* Be₃CdSSe₃ [R3m]: GLLB-SC computed E_gap 4.25 eV
* Al₄C₅HfZr [R3m]: vdW-DF-C09 computed E_gap 0.00 eV
* Li₂MoO₆Ti [R3], -1.5% equibiaxial strain in (112̄0): PBE computed E_gap 2.61 eV
* MgN₄Si₂Zn [Pc], under uniaxial strain of -1.2% in the [010] direction: vdW-DF2 direction-averaged hole mass mh (harmonic mean) 1.216 m0
* Ag₂MgSe₄Si [I4̄]: MS2 conduction-band effective mass 0.16 m0
* PbSe [Pm3̄m]: rev-vdW-DF2 average volume per atom 26.5 Å^3/atom [expt.: PbSe (Fm-3m): volume 28.67 Å³/atom (298 K, diffraction)]
* Ga3P2Sb [P3m1]: r²SCAN K0 72 GPa
* Ge [Ia-3]: SevenNet-0 (machine-learned potential) min. optical phonon freq. at Γ (imag. as negative) 55.28 cm^-1
* CdGe₂O₄Sn [Cm]: HSE06@PBE computed minimum vertical band gap 1.942 eV
* Ba₄InNbO₈ [C2/m], 6 GPa: PBE average volume per atom 16.1 Å^3/atom
* Co₃GeHf₃Si₂ [P6̄]: SevenNet-l3i5 (machine-learned potential) min. optical phonon freq. at Γ (imag. as negative) 74.60 cm^-1
* CN₅Nb₆ [P2/m]: PBE (remark: doubtful: it includes the strain energy of another functional's geometry) formation enthalpy -0.94 eV/atom
* Cd2Hg3Se3Te2 [R3m]: Stillinger-Weber (force field) (remark: without LO-TO splitting) ω_max(Γ) 241 cm^-1
* AsCa₂Cl [P3m1]: r²SCAN (remark: doubtful: it includes the strain energy of another functional's geometry) formation enthalpy -1.89 eV/atom
* Ga₃O₆Sc [R3̄]: PBE (remark: doubtful: it includes the strain energy of another functional's geometry) formation enthalpy -2.20 eV/atom
* MnZnO2 [Pmc21]: optB88-vdW (remark: doubtful) density of states N(E) averaged over approximately EF ± 0.2 eV 0.054 states/eV per atom, spin polarization around the Fermi energy 74.03 %